First-principles data

r2SCAN meta-GGA run on ZrTi4N5 in I4/m, +2% biaxial strain in the (001) plane, other dimensions held finished: density of states within about 0.2 eV of the Fermi level = 0.450 states/eV per atom, energy relative to the unstrained cell = 16.04 meV/atom, mean in-plane stress, positive in tension = 12.31 GPa
r2SCAN+D4 run on In3GaSe4 in Pm, uniaxial ε_[100] = -3.6%, ε⊥ = 0 finished: mean electron mass = 0.13 electron masses
DFT (PBE) run on TiWO5 in Pmn21 finished: lattice constant a = 3.802 Å, lattice constant b = 3.939 Å, lattice constant c = 12.66 Å, density = 5.462 g/cm³, mean distance to the nearest neighbour = 1.807 Å
DFT (PBEsol) run on BaSrCa2Sn2 in Pmn21, sheared by +3.6% between the [001] and [100] axes finished: energy relative to the unstrained cell = 3.633 meV/atom, shear stress = 0.917 GPa
DFT (PBE) run on Nb3VC3Si in P3m1 finished: lattice constant a = 3.130 Å, lattice constant c = 22.72 Å, density = 6.786 g/cm³, mean distance to the nearest neighbour = 2.228 Å
DFT (PBE) run on GaSb in R-3m (remark: doubtful: it includes the strain energy of another functional's geometry) finished: energy of formation = 0.2 eV per atom [experimental value: GaSb (F-43m): formation enthalpy = -41.9 kJ/mol]
RPBE run on CdZn3O4 in Cm, under uniaxial strain of -1% in the [100] direction finished: hole mass (harmonic mean over directions) = 0.298 m_e
SevenNet-l3i5+D3(BJ) (machine-learned potential) run on SnMgO2 in P4mm finished: energy of formation = -1.8 eV per atom